Simulation summary

We ran GGA-PBEsol on KInAs (C2/m) (remark: without LO-TO splitting) and found that its top optical phonon is 191 cm⁻¹.
We ran r²SCAN on Mn2CoSi (I4/mmm) (remark: doubtful; without LO-TO splitting) and found that its top optical phonon is 349 cm⁻¹.
We ran PET-OMat-S (machine-learned potential) on Ga2B2NP3 (P3m1) (remark: without LO-TO splitting) and found that its top optical phonon is 785 cm⁻¹.
We ran r²SCAN on UBa2Na2O2S4 (P-1) (+1.5% (001) biaxial strain) (remark: without LO-TO splitting) and found that its top optical phonon is 673 cm⁻¹.
We ran GGA-PBEsol on Ag3Mo4 (Fmmm) (remark: without LO-TO splitting) and found that its top optical phonon is 227 cm⁻¹.
When Pb3Ge6C (R3m) is calculated with PET-OMAD-S (machine-learned potential) (remark: without LO-TO splitting), the top optical phonon is 662 cm⁻¹.
We ran PET-OMAD-S (machine-learned potential) on Sn2Si2SbPAs2 (C2) (remark: without LO-TO splitting) and found that its top optical phonon is 455 cm⁻¹.
When GaSc5Te4 (I4/m) is calculated with PET-OMat-S (machine-learned potential) (remark: without LO-TO splitting), the top optical phonon is 224 cm⁻¹.
When InPd2Ce (Fm-3m) is calculated with optPBE-vdW (remark: without LO-TO splitting), the top optical phonon is 130 cm⁻¹.
When In9CuNi5 (P31m) is calculated with PET-OMat-S (machine-learned potential) (remark: without LO-TO splitting), the top optical phonon is 213 cm⁻¹.
We ran GGA-PBEsol on Hf3Ta3GeSi2 (P-62m) (remark: without LO-TO splitting) and found that its top optical phonon is 352 cm⁻¹.
When NiPt2Ti3Si3 (Imm2) is calculated with PET-OMat-S (machine-learned potential) (remark: without LO-TO splitting), the top optical phonon is 376 cm⁻¹.
When SbGaO2Se (P4mm) is calculated with GGA-PBEsol (remark: without LO-TO splitting), the top optical phonon is 500 cm⁻¹.
When SnAlV4 (I422) is calculated with MACE-MPA-0 (machine-learned potential) (remark: without LO-TO splitting), the top optical phonon is 360 cm⁻¹.
We ran SevenNet-l3i5 (machine-learned potential) on VNi7 (I4/mmm) (remark: without LO-TO splitting) and found that its top optical phonon is 287 cm⁻¹.
When Co5Ta3 (Cmmm) is calculated with EAM (force field) (remark: doubtful: it relaxed to a cell whose proportions differ from the given one's by over 8%; without LO-TO splitting), the top optical phonon is 275 cm⁻¹.
We ran r²SCAN on EuPd5 (F-43m) (remark: without LO-TO splitting) and found that its top optical phonon is 285 cm⁻¹.
When Cd3Au4Sc2 (P-3m1) is calculated with PET-MAD-S 1.6 (machine-learned potential) (remark: without LO-TO splitting), the top optical phonon is 185 cm⁻¹.
When GaSeS (P-1) is calculated with LDA (remark: without LO-TO splitting), the top optical phonon is 398 cm⁻¹.
We ran GGA-PBEsol on Ca2PH (P4/nmm) (remark: without LO-TO splitting) and found that its top optical phonon is 1124 cm⁻¹.
When unstrained InSe (P63/mmc) is measured, the highest zone-centre phonon is 226.7 cm⁻¹ (single crystal, Raman). We ran r2SCAN+D3(BJ) on beta-indium(II) selenide (+2% (0001) biaxial strain) (remark: without LO-TO splitting) and found that its top optical phonon is 221 cm⁻¹.
We ran MACE-MPA-0 (machine-learned potential) on Cd2SnZnO4 (Imm2) (remark: without LO-TO splitting) and found that its top optical phonon is 520 cm⁻¹.
When GaCu2Mn (Fm-3m) (initial space group: Fm-3m) is calculated with MACE-MPA-0 (machine-learned potential) (remark: without LO-TO splitting), the top optical phonon is 198 cm⁻¹.
When RuMnGe (P6_3/mmc) is calculated with SevenNet-l3i5 (machine-learned potential) (remark: without LO-TO splitting), the top optical phonon is 279 cm⁻¹.
When C18H8B2N4O4 (P-1) (at 2 GPa) is calculated with CHGNet 0.3.0+D3(BJ) (machine-learned potential) (remark: without LO-TO splitting), the top optical phonon is 3214 cm⁻¹.
When SiH8 (I-4m2) (at 1 GPa) is calculated with LDA (remark: without LO-TO splitting), the top optical phonon is 4052 cm⁻¹.
When NiPd2Mn2Co3 (P-4m2) is calculated with MACE-MPA-0 (machine-learned potential) (remark: without LO-TO splitting), the top optical phonon is 222 cm⁻¹.
We ran r²SCAN on RhIrBaP2 (I-4m2) (remark: without LO-TO splitting) and found that its top optical phonon is 417 cm⁻¹.
When C2H4O2SSe (Pc) (at 1.5 GPa) is calculated with PET-OMat-S+D3(BJ) (machine-learned potential) (remark: without LO-TO splitting), the top optical phonon is 3141 cm⁻¹.
When COTe (R3m) (at 1 GPa) is calculated with r2SCAN+D3(BJ) (remark: without LO-TO splitting), the top optical phonon is 1967 cm⁻¹.
When C3H5N3O4 (Cc) at ambient pressure is measured, the highest zone-centre phonon is 3142 cm⁻¹ (infrared). When C3H5N3O4 (Cc) (at 6 GPa) is calculated with r2SCAN+D3(BJ) (remark: without LO-TO splitting), the top optical phonon is 3389 cm⁻¹.
When C6H14O5 (C2) is calculated with rVV10 (remark: without LO-TO splitting), the top optical phonon is 3256 cm⁻¹.